Simulation summary

| crystal | space group | system | observed | method | remark | volume [Å³ per atom] |
|---|---|---|---|---|---|---|
| Ge₃SiC₂ | Cm, #8 | under 7.5 GPa pressure | - | GFN1-xTB (tight binding) | - | 15 |
| AgZnVO₄ | I4̄, #82 | - | - | MS-B86bl | - | 16 |
| GeBi₂Te₄ | I4̄m2, #119 | - | GeBi2Te4 (R-3m): volume 29.61 Å³/atom (diffraction) | r2SCAN | - | 34 |
| Ir2Ni | P-3m1 | +1.5% biaxial strain in the (11-20) plane | - | PBEsol | - | 13 |
| Zn₄Ag₄Bi₃Sb | I4mm, #107 | - | - | HSE06 | doubtful: it relaxed to a cell whose proportions differ from the given one's by over 8% | 22 |
| Y₄HfRh₅ | P4/mmm, #123 | uniaxial strain ∥ [001]: +1% | - | r2SCAN | - | 19 |
| Cu₂CdSiSe₂Te₂ | C2, #5 | - | - | MS-PBEl | - | 25 |
| ThSi2-type YSi₂ | I4₁/amd, #141 | - | YSi2 (P6/mmm): volume 17.53 Å³/atom (diffraction) | r²SCAN+SOC | - | 19 |
| V6MnCo | Cmmm | - | - | r2SCAN | - | 12 |
| In₂Al₄As₅Bi | P3m1, #156 | under biaxial strain of -0.75% in the (0001) plane | - | r2SCAN | - | 26 |
| Ga₅AlN₃As₃ | P3m1, #156 | under biaxial strain of -1.2% in the (0001) plane | - | r2SCAN | - | 16 |
| ScNi₄Zn | F4̄3m, #216 | - | - | PBEsol | - | 12 |
| AgGa₃AsPSe₂ | P2, #3 | ordered variant in P2 | - | HSE06 | - | 23 |
| AuS₂Cl | C222₁, #20 | uniaxial strain ∥ [100]: +1% | - | LDA | - | 23 |
| Sr₄TaNbN₂O₆ | Amm2, #38 | - | - | HSE06 | - | 15 |
| CsNa₅As₂ | Immm, #71 | - | - | BEEF-vdW | - | 34 |
| CuIn8 | I4/mmm | at 2 GPa | - | PET-OMat-S (machine-learned potential) | doubtful: it relaxed to a cell whose proportions differ from the given one's by over 8% | 24 |
| Sc3Sb2Te | P63/mmc | - | - | MACE-MPA-0 (machine-learned potential) | - | 26 |
| C₁₀H₁₂O₈ | P1̄, #2 | under 2 GPa pressure | C10H12O8 (P-1) at ambient pressure: volume 9.75 Å³/atom (110 K, diffraction) | rVV10 | - | 9 |
| VW2Si6 | Immm | - | - | PBEsol | - | 13 |
| Ga₃Al₅P₇As | R3m, #160 | under biaxial strain of +0.75% in the (0001) plane | - | MACE-MPA-0 (machine-learned potential) | - | 21 |
| Hf₈NiAg₃ | P4/mmm, #123 | - | - | PET-OMat-S (machine-learned potential) | - | 20 |
| MnCl₃ | R3̄, #148 | - | - | LDA | - | 20 |
| C₂H₃P | Cmc2₁, #36 | - | - | r²SCAN+D3(BJ) | doubtful: two programs disagree under rVV10 | 13 |
| SnHfBr₆ | C2/m, #12 | - | - | PET-OMat-S+D3(BJ) (machine-learned potential) | - | 33 |
| Ru₂CoNiSi₄ | Cmmm, #65 | under biaxial strain of +1% in the (010) plane | - | SevenNet-0 (machine-learned potential) | - | 12 |
| NiRu7 | P-6m2 | - | - | GFN1-xTB (tight binding) | - | 14 |
| V₂Pd | Fmmm, #69 | - | - | PBEsol | - | 13 |
| C₁₀H₁₂N₂ | Cc, #9 | under 0.5 GPa pressure | C10H12N2 (Cc) at ambient pressure: volume 8.86 Å³/atom (100 K, diffraction) | SCAN+rVV10 | - | 8 |
| MnP-type PdGe | - | - | volume 15.75 Å³/atom (diffraction) | PET-OMAD-S (machine-learned potential) | - | 16 |
| RbGaHf₂O₆ | P4/mmm, #123 | under 5 GPa pressure | - | r2SCAN | - | 14 |
| Y3MnO | P4/mbm | - | - | PBEsol | - | 20 |